Calculated properties

Formula  Space group  System  Theory  Remark  Result  measured
rhombohedral Cs1 Gd1 S2  R-3m, #166  -  LC-ωPBE  -  calculated widest DOS gap near the Fermi level EF 7.500 eV; calculated energy separation between the highest filled and lowest empty states 7.500 eV; maximum site-projected spin moment 6.988 Bohr magnetons  -
rhombohedral Pb8 S1 Se3 Te4  R-3m, #166  point defect As_Te (site 1 of 2), substitution level 1/8  optPBE-vdW  -  calculated widest DOS gap near the Fermi level EF 0.502 eV; calculated energy separation between the highest filled and lowest empty states 0.000 eV  -
triclinic ordered Hg0.5Zn0.5Te  P1, #1  -  PBE0-1/3  -  calculated widest DOS gap near the Fermi level EF 1.929 eV; calculated energy separation between the highest filled and lowest empty states 1.929 eV  -
tetragonal O4 Sn2 Ti1  P42/mbc, #135  point defect Zr_Sn, substitution level 1/8  DFT-PBEsol  doubtful: the moment doesn't fit the electron count, so bands are partly filled on this k-mesh  calculated widest DOS gap near the Fermi level EF 0.631 eV; calculated energy separation between the highest filled and lowest empty states 0.000 eV  O4 Sn2 Ti1 (P42/mbc): optical gap = 1.5 eV (roughly, the onset of the photovoltage, at an unstated temperature, by surface photovoltage spectroscopy, on a powder)
M'-type YTaO4  -  -  sX-LDA  -  calculated widest DOS gap near the Fermi level EF 5.355 eV; calculated energy separation between the highest filled and lowest empty states 5.355 eV  optical gap = 5.1 eV (at an unstated temperature, from absorption and luminescence, on a powder)
tetragonal Cu2 O2 Sr1  I41/amd, #141  point defect P_O, substitution level 1/20  DFT-r2SCAN  -  calculated widest DOS gap near the Fermi level EF 1.284 eV; calculated energy separation between the highest filled and lowest empty states 0.419 eV  Cu2 O2 Sr1 (I41/amd): band gap = 3.2 eV (p-type)
rhombohedral Ba2 La1 O6 Ta1  R-3, #148  point defect Nb_Ta, Nb doping level: 25%  r2SCAN+D3(BJ)  -  calculated widest DOS gap near the Fermi level EF 3.904 eV; calculated energy separation between the highest filled and lowest empty states 3.904 eV  -
Ba2SiO4  P21/m  -  DD-r2SCANH  -  calculated widest DOS gap near the Fermi level EF 7.756 eV; calculated energy separation between the highest filled and lowest empty states 7.756 eV  -
RbMgIrCl6  P312  -  DFT-HSE06  -  calculated widest DOS gap near the Fermi level EF 3.836 eV; calculated energy separation between the highest filled and lowest empty states 3.836 eV  -
Sn3Ge2Si7  P3m1  -  DFT-HSE06  -  calculated widest DOS gap near the Fermi level EF 0.708 eV; calculated energy separation between the highest filled and lowest empty states 0.708 eV  -
monoclinic ordered Sc0.5Al0.5N  C2/m, #12  point defect C_N (site 1 of 4), substitution level 1/16  DFT-HSE06  -  calculated widest DOS gap near the Fermi level EF 1.573 eV; calculated energy separation between the highest filled and lowest empty states 0.000 eV  -
Ag6SiSO8  I41/amd  Na substituting for Ag (5-fold site), 1 in 12  AM05  -  calculated widest DOS gap near the Fermi level EF 0.947 eV; calculated energy separation between the highest filled and lowest empty states 0.290 eV  -